Simulation summary

Calculations on Ba6Al4(B6O13)(B6O14)(BO3)2 (P-1, No. 2) with optB86b-vdW yield a formation energy of -2.89 eV per atom. Calculations on Bi4GeTe7 (P-3m1) with PBE yield a volume of 35.0 Å³ per atom. When LaFeO3 (Pnma) is measured, the volume is 12.10 Å³/atom (50 K, diffraction). Calculations on orthorhombic lanthanum iron oxide (Pnma, No. 62) with PBEsol yield a volume of 11.1 Å³ per atom. With revTPSS, we obtain for dirubidium carbonate (Rb2CO3) (P2_1/c, No. 14) a lattice constant a of 5.911 Å, a lattice constant b of 10.057 Å, a lattice constant c of 7.694 Å and a cell angle β of 96.18 degrees. In the lab, HoVO4 (I41/amd) shows a = 7.121, c = 6.293 Å. With BEEF-vdW, we obtain for HoVO4 (I41/amd) a lattice constant a of 7.189 Å and a lattice constant c of 6.324 Å. With HSE06, we obtain for orthorhombic caesium sulphate a highest phonon at Γ with LO-TO splitting of 1180 cm⁻¹. As measured, PrNi (Cmcm) has a volume of 22.06 Å³/atom (diffraction). With AM05, we obtain for PrNi (Cmcm) a volume of 21.4 Å³ per atom. Experiment gives ZrI3 (P63/mcm) a volume of 37.78 Å³/atom (diffraction). With vdW-DF-cx, we obtain for zirconium(III) iodide (ZrI3) (Pmmn, No. 59) a volume of 36.7 Å³ per atom. Calculations on A-type dipraseodymium trioxide (structure from r2SCAN relaxation) with G₀W₀@r²SCAN (remark: 4f levels left out) yield a computed least direct gap of 6.07 eV. In experiments on Mn3Sn (P63/mmc), the volume is 15.77 Å³/atom (diffraction). Calculations on Mn3Sn (P63/mmc) with r²SCAN+D3 yield a volume of 16.3 Å³ per atom. Calculations on palladium monoselenide (PdSe) (P4_2/mbc, No. 135) with PBE0 yield a computed least direct gap of 1.58 eV. In the lab, KTiO(AsO4) (Pna21) shows a static permittivity of 18. Calculations on KTA (KTiO(AsO4)) (Pna2_1, No. 33) with r²SCAN0 yield a static dielectric constant of 15.8. In the lab, Cs2CdGe3S8 (P212121) shows a = 7.419, b = 12.51, c = 17.084 Å (293 K, diffraction, on the paper's own axes). With revPBE, we obtain for Cs2CdGe3S8 (P2_12_12_1, No. 19) (remark: it relaxed far from the starting structure) a lattice constant a of 7.712 Å, a lattice constant b of 14.571 Å and a lattice constant c of 17.666 Å. With PBE0, we obtain for CsOs2O6 (Fd-3m) a spin moment of Os of 1.00 μB. As measured, GaP (F-43m) has a highest zone-centre phonon of 364.2 cm⁻¹ (far-infrared ellipsometry). With vdW-DF3-opt2, we obtain for zinc-blende GaP (F-43m) (remark: without LO-TO splitting) a highest zone-center phonon of 350 cm⁻¹. Measurements on LaTe (Fm-3m) find a formation enthalpy of -279.2 kJ/mol (298 K, Knudsen effusion mass spectrometry). Calculations on rock salt lanthanum monotelluride (Fm-3m, No. 225) with HSE06 yield a formation energy of -1.81 eV per atom. Experiment gives Ni3(BO3)2 (Pnnm) a volume of 9.07 Å³/atom (diffraction). Calculations on trinickel diborate (Ni3(BO3)2) (Pnnm, No. 58) with PBEsol yield a volume of 8.9 Å³ per atom. Calculations on CoGa2O4 (Imma) (on the r2SCAN+U structure) with G₀W₀@r²SCAN+U yield a computed least direct gap of 2.69 eV. With r²SCANh, we obtain for Co3Al2Si3O12 garnet a spin moment of Co of 2.68 μB. When ZnO (P63mc) is measured, the refractive index is 2.029 (at 589 nm) and the size of the birefringence is 0.016 (zincite, at 589 nm, uniaxial positive). Calculations on wurtzite ZnO (P63mc) with HSE06 (remark: of the electrons alone, at long wavelengths) yield a refractive index of 1.93 and a birefringence of 0.0149. Measurements on Rh2FeSn (I4/mmm) find a = 4.15, c = 6.91 Å. Calculations on tetragonal Heusler Rh2FeSn with RPBE yield a lattice constant a of 4.187 Å and a lattice constant c of 7.121 Å. Experiment gives PbCuAsS3 (Pmn21) a = 7.634, b = 8.076, c = 8.737 Å (diffraction, on the paper's own axes). Calculations on PbCuAsS3 (Pmn2_1, No. 31) with r²SCAN+D4 yield a lattice constant a of 7.601 Å, a lattice constant b of 8.128 Å and a lattice constant c of 8.824 Å. Experiment gives Li2Te (Fm-3m) a cohesive energy of 2.97 eV per atom (heats of formation). Calculations on antifluorite dilithium telluride (Fm-3m, No. 225) (structure from r2SCAN relaxation) with RPA yield a cohesive energy of 2.91 eV per atom. Calculations on double perovskite Ca2AlTaO6 with r²SCAN+D4 yield a volume of 11.0 Å³ per atom.